At the PBEsol level, the neutral O vacancy (site 2 of 6) in triclinic In2GaAlO6 (#1) (30-atom cell, chemical potentials of the pure elements) shows a defect formation enthalpy ΔHf of 3.72 eV. At the HSE06 level, a (100)-oriented monoclinic RhAu3Cu4 surface (#12) (t_film = 8.0 Å) shows a workfunction of 4.66 eV. In the lab, PtSe2 (layered 1T, P-3m1) shows a band gap of 0.6 eV (few layers, 2 layers, scanning tunneling spectroscopy). At the LDA+SOC level, a sheet of sudovikovite (PtSe2) (1 layer thick) shows a computed E_gap of 1.06 eV. According to r2SCAN, a (10-11)-oriented hexagonal AlB2 surface (#191) (t_film = 18.3 Å) has a near-Fermi-level density of states (DOS, window half-width ≈ 0.2 eV) of 0.090 states/eV per atom. According to HSEsol, a (0001)-oriented hexagonal NpCl3 surface (#176) (t_film = 10.5 Å) has a computed E_gap of 3.04 eV. According to PBEsol, As substituting for O (4-fold site) in bridgmanite (MgSiO3) (#62) (1-in-24 replacement) has a substitution energy of 10.70 eV. According to r2SCAN+D3(BJ), a (10-10)-oriented hexagonal TiV2 surface (#194) (t_film = 4.3 Å) has a near-Fermi-level density of states (DOS, window half-width ≈ 0.2 eV) of 1.298 states/eV per atom. At the HISS level, a (010)-oriented monoclinic CuHgInTe3 surface (#8) (t_film = 4.4 Å) shows a computed Eg (direct) of 2.150 eV.